Formula	Space group	Case	Method	Result	experiment
GdNi5	P6/mmm, hexagonal	uniaxial [11-20] strain of +3%	DFT-PBEsol	a 4.822 angstrom; unit-cell parameter c 3.876 angstrom; crystal density 9.402 g/cm^3; mean nearest-neighbour distance 2.449 angstrom; shortest Ni–neighbor distance in the first coordination shell 2.372 angstrom; longest Ni–X distance (X = first-shell neighbor) 2.485 angstrom	unstrained GdNi5 (CaCu5 type, P6/mmm): density 9.07 g/cm³ (X-ray density from lattice constants); unstrained GdNi5 (CaZn5 type, P6/mmm): a = 4.913, c = 3.964 Å (X-ray diffraction)
WMoTe4	-	sheet, -2% uniaxial strain along a shortest lattice vector	DFT-PBEsol	a 3.354 angstrom; length of lattice vector b 6.312 angstrom; mean nearest-neighbour distance 2.719 angstrom; vertical distance between the top and bottom atoms 4.146 angstrom; shortest W–neighbor distance in the first coordination shell 2.682 angstrom; longest W–X distance (X = first-shell neighbor) 2.841 angstrom	-
CsInV2O7	P2/c	-	PBE+U	a 8.939 angstrom; length of lattice vector b 5.286 angstrom; unit-cell parameter c 7.159 angstrom; lattice angle β of the conventional cell 100.6 deg	-
Gd2EuO3	Imm2, orthorhombic	uniaxial [100] strain of +4.5%	DFT-PBE	a 4.003 angstrom; length of lattice vector b 11.43 angstrom; unit-cell parameter c 5.295 angstrom; crystal density 7.049 g/cm^3; mean nearest-neighbour distance 2.311 angstrom; shortest Gd–neighbor distance in the first coordination shell 2.272 angstrom	-
CoNi4Si10	R-3m, rhombohedral	uniaxial [0001] strain of -2%	DFT-PBE	a 3.851 angstrom; unit-cell parameter c 45.97 angstrom; crystal density 4.849 g/cm^3; mean nearest-neighbour distance 2.311 angstrom; shortest Ni–neighbor distance in the first coordination shell 2.309 angstrom; longest Ni–X distance (X = first-shell neighbor) 2.364 angstrom	-
Ge2SSe	P21/m	-	rev-vdW-DF2	a 4.353 angstrom; length of lattice vector b 3.794 angstrom; unit-cell parameter c 10.79 angstrom; crystal density 4.776 g/cm^3; mean nearest-neighbour distance 2.493 angstrom; lattice angle β of the conventional cell 90.50 deg	-
NiCo5Pd2	P3m1, trigonal	biaxial ε_∥ = +3%, (0001) plane	DFT (LDA)	a 2.610 angstrom; unit-cell parameter c 15.82 angstrom; crystal density 10.08 g/cm^3; mean nearest-neighbour distance 2.434 angstrom; shortest Co–neighbor distance in the first coordination shell 2.377 angstrom; longest Co–X distance (X = first-shell neighbor) 2.610 angstrom	-
lithium formate monohydrate (LiCH3O3)	-	-	PBE+D3(BJ)	a 9.918 angstrom; length of lattice vector b 6.397 angstrom; unit-cell parameter c 4.825 angstrom; crystal density 1.518 g/cm^3; mean nearest-neighbour distance 1.207 angstrom	a = 9.989, b = 6.504, c = 4.856 Å (X-ray diffraction, on the paper's own axes)
Zr3Si3N8	R3, rhombohedral	-	DFT-PBE	a 9.298 angstrom; unit-cell parameter c 6.747 angstrom; crystal density 4.635 g/cm^3; mean nearest-neighbour distance 1.814 angstrom	-
Bi2Te2Se	-	two-dimensional crystal	DFT-PBEsol	a 4.263 angstrom; mean nearest-neighbour distance 3.037 angstrom; vertical distance between the top and bottom atoms 7.207 angstrom; shortest Te–neighbor distance in the first coordination shell 3.028 angstrom; longest Te–X distance (X = first-shell neighbor) 3.028 angstrom	-
ordered GdGe0.5Si0.5	Amm2, orthorhombic	biaxial ε_∥ = +0.8%, (001) plane	DFT-PBEsol	a 3.914 angstrom; length of lattice vector b 4.305 angstrom; unit-cell parameter c 10.61 angstrom; crystal density 7.715 g/cm^3; mean nearest-neighbour distance 2.773 angstrom; shortest Si–neighbor distance in the first coordination shell 2.570 angstrom	-
Cd2CrPO6	Cmcm, orthorhombic	-	PBE+U	a 8.768 angstrom; length of lattice vector b 12.79 angstrom; unit-cell parameter c 5.450 angstrom	-
MgHf2O5	Cmcm, orthorhombic	external pressure of 7.5 GPa	DFT-PBEsol	a 3.890 angstrom; length of lattice vector b 10.13 angstrom; unit-cell parameter c 10.16 angstrom; crystal density 7.652 g/cm^3; mean nearest-neighbour distance 1.986 angstrom; shortest O–neighbor distance in the first coordination shell 1.948 angstrom	-
Cr5Te8	C2/m, monoclinic	biaxial ε_∥ = -1%, (001) plane	DFT (LDA)	a 11.09 angstrom; length of lattice vector b 7.642 angstrom; unit-cell parameter c 8.724 angstrom; crystal density 7.458 g/cm^3; mean nearest-neighbour distance 2.627 angstrom; shortest Cr–neighbor distance in the first coordination shell 2.610 angstrom	-
HfSnSi2O8	I-4m2	+2% biaxial strain in the (110) plane	DFT-PBEsol	a 6.531 angstrom; unit-cell parameter c 6.125 angstrom; crystal density 6.125 g/cm^3; mean nearest-neighbour distance 1.718 angstrom; shortest Hf–neighbor distance in the first coordination shell 2.093 angstrom; longest Hf–X distance (X = first-shell neighbor) 2.273 angstrom	-
Sb16Te3	R-3m	+3% biaxial strain in the (0001) plane	PBE+D3(BJ)	a 4.447 angstrom; unit-cell parameter c 103.2 angstrom; crystal density 6.569 g/cm^3; mean nearest-neighbour distance 2.995 angstrom; shortest Te–neighbor distance in the first coordination shell 3.046 angstrom; longest Te–X distance (X = first-shell neighbor) 3.173 angstrom	unstrained Sb16Te3 (R-3m): a = 4.282, c = 108.702 Å (powder, 90 K, diffraction)
MgGeO2	Cmc2_1, orthorhombic	-	DFT-PBE	a 4.312 angstrom; length of lattice vector b 4.600 angstrom; unit-cell parameter c 9.986 angstrom; crystal density 4.323 g/cm^3; mean nearest-neighbour distance 1.944 angstrom	-
ScVO2F2	C2/c	-	PBE+U	a 11.58 angstrom; length of lattice vector b 4.955 angstrom; unit-cell parameter c 5.753 angstrom; lattice angle β of the conventional cell 95.90 deg	-
Mo2CoNi	Pmmm, orthorhombic	-	DFT-PBE	a 2.641 angstrom; length of lattice vector b 3.744 angstrom; unit-cell parameter c 5.283 angstrom; crystal density 9.837 g/cm^3; mean nearest-neighbour distance 2.620 angstrom	-
HfMoCN	P3m1, trigonal	biaxial ε_∥ = -2%, (0001) plane	DFT-PBEsol	a 2.913 angstrom; unit-cell parameter c 5.778 angstrom; crystal density 11.75 g/cm^3; mean nearest-neighbour distance 2.177 angstrom; shortest Mo–neighbor distance in the first coordination shell 2.135 angstrom; longest Mo–X distance (X = first-shell neighbor) 2.157 angstrom	-
RuCo2NiSi8	P4/mmm	-	DFT-PBEsol	a 5.347 angstrom; unit-cell parameter c 5.530 angstrom; crystal density 5.276 g/cm^3; mean nearest-neighbour distance 2.317 angstrom	-
Rb2NaBiCl6	P4/mmm, tetragonal	-	DFT-PBE	a 5.462 angstrom; unit-cell parameter c 11.41 angstrom; crystal density 3.003 g/cm^3; mean nearest-neighbour distance 2.848 angstrom; shortest Cl–neighbor distance in the first coordination shell 2.673 angstrom; longest Cl–X distance (X = first-shell neighbor) 2.731 angstrom	-
ordered Ga1.5Al0.5NP	P3m1, trigonal	-	DFT-PBEsol	a 3.480 angstrom; unit-cell parameter c 11.64 angstrom; crystal density 4.433 g/cm^3; mean nearest-neighbour distance 2.061 angstrom	-
Mo3Ru5	Pmm2, orthorhombic	biaxial ε_∥ = -1.5%, (001) plane	DFT-r2SCAN	a 2.724 angstrom; length of lattice vector b 8.623 angstrom; unit-cell parameter c 4.799 angstrom; crystal density 11.69 g/cm^3; mean nearest-neighbour distance 2.655 angstrom; shortest Mo–neighbor distance in the first coordination shell 2.651 angstrom	-